Calculated properties

1. TaWC (No. 12), under biaxial strain of -3.6% in the (001) plane: DFT (LDA) average DOS within approximately ±0.2 eV of the Fermi level 0.329 states/eV per atom
2. LiSbS2 (R-3m): PET-MAD-S 1.6 (machine-learned potential) lowest Γ-point phonon frequency excluding acoustic modes (imaginary reported as negative) -44.65 cm-1
3. Pb3ZrHf2O9 (No. 8): DFT-PBEsol cell volume per atom 14.3 Å^3/atom
4. Li3Ga3VO8 (No. 12): DFT (r2SCAN) max. atomic spin moment ms 0.970 Bohr magnetons
5. CdI2, sheet: DFT (LDA) ionization potential (IP) 6.36 eV
6. ScGa2P2As (No. 187): PBE+D3(BJ) crystallographic density Dx 3.667 g/cm³, average nearest-neighbour interatomic distance 2.453 Å, unit-cell parameter a 4.237 Å, unit-cell edge length c 9.358 Å, avg. NN distance at the Ga site (4 neighbors) 2.496 Å
7. Sc2SeTe2, ultrathin sheet: PET-OMat-S (machine-learned potential) lowest Γ-point phonon frequency excluding acoustic modes (imaginary reported as negative) 45.11 cm-1
8. Co2Ni3Si10 (R-3m): DFT (r2SCAN) average DOS within approximately ±0.4 eV of the Fermi level 0.158 states/eV per atom
9. Co2NiSi6 (No. 164): DFT-PBEsol lowest Γ-point phonon frequency excluding acoustic modes (imaginary reported as negative) 98.79 cm-1
10. Ta3NbO10 (No. 38), 1.5 GPa: DFT-PBEsol longest Nb–X distance (X = first-shell neighbor) 1.983 Å, ΔV/V0 -1.893 %
11. MgSiNi3 (No. 221): revTPSS cell volume per atom 14.5 Å^3/atom
12. GaAl6As6P (No. 160): MACE-MPA-0 (machine-learned potential) polycrystalline shear modulus in the Voigt-Reuss-Hill approximation 36.45 GPa, Hill-averaged Young's modulus 95.59 GPa, c11 142.1 GPa, c12 60.51 GPa, c13 51.03 GPa, c33 149.6 GPa
13. zinc-blende manganese monoselenide (No. 216): MACE-MPA-0 (machine-learned potential) (remark: not the ground state) cell volume per atom 26.8 Å^3/atom [measured: volume 24.64 Å³/atom (diffraction)]
14. antifluorite disodium selenide (No. 225), under biaxial strain of +2% in the (110) plane: PET-OMat-S (machine-learned potential) cell volume per atom 27.5 Å^3/atom [measured: unstrained Na2Se (Fm-3m): volume 26.31 Å³/atom (diffraction)]
15. ScGaAlN3 (No. 107), -3% (001) biaxial strain, out-of-plane dimension fixed: CHGNet 0.3.0+D3(BJ) (machine-learned potential) strain energy per atom 26.26 meV atom⁻¹, average in-plane stress (σxx + σyy)/2 (tensile > 0) -16.23 GPa
16. CdCr2Te4 (No. 227): DFT (r2SCAN) net magnetization 0.86 μ_B/atom
17. indium(II) telluride (No. 187), +1.5% (0001) biaxial strain, out-of-plane dimension fixed: PET-OMat-S+D3(BJ) (machine-learned potential) (remark: without LO-TO splitting) highest-frequency Γ mode without LO–TO splitting 196 cm-1
18. Cd4SeTe3 (Cm), +1.2% biaxial strain in the (100) plane: HSE06@PBE computed lowest direct band-gap energy E_dir 1.138 eV
19. Sc2InN3 (No. 139): DFT-PBE computed Eg 0.55 eV
20. Ge3Si3N8 (R3), -0.8% biaxial strain in the (10-10) plane: PBE0@PBE computed Eg 5.41 eV
21. GaAl6N7 (No. 160), 10 GPa: DFT (r2SCAN) CBM effective mass 0.38 m_e
22. Be2YNbSi2 (P-3m1), +2% biaxial strain in the (0001) plane, other dimensions held: DFT-PBE average DOS within approximately ±0.2 eV of the Fermi level 0.220 states/eV per atom
23. CdMgHg2STe3 (No. 25): DFT-PBE (remark: doubtful: the gap is so narrow that the bands may be crossed or inverted) computed Eg 0.04 eV
24. Ba2ZrSnO6 (No. 123), under biaxial strain of -0.5% in the (001) plane: HSE06@PBE computed lowest direct band-gap energy E_dir 4.333 eV [measured: unstrained BaZr0.5Sn0.5O3 (alloy, Pm-3m): band gap 4.2 eV (UV-vis diffuse reflectance at room temperature)]